First-principles data

LaSc2InN4 (I4/mmm, no. 139) by DFT (PBEsol) (remark: doubtful: the cell is unstable against strain in DFT) -> elastic modulus C11 230.2 GPa, elastic modulus C12 110.2 GPa, elastic modulus C13 127.6 GPa, elastic modulus C33 318.6 GPa, elastic modulus C44 -25.43 GPa
Ba2ZrSnO6 (Fm-3m, no. 225) by r2SCAN meta-GGA -> calculated bandgap 4.79 eV [experiment: BaZr0.5Sn0.5O3 (alloy, Pm-3m): band gap = 4.2 eV (UV-vis diffuse reflectance at room temperature)]
Rh2Sn3Pb (Fmm2), at 12 GPa by DFT-LDA -> mean density of states in a window of roughly ±0.2 eV centred on E_F 0.380 states/eV per atom
AgSc2In (P4/mmm) by r2SCAN meta-GGA -> lowest Γ-point phonon frequency excluding acoustic modes (imaginary reported as negative) 21.86 cm-1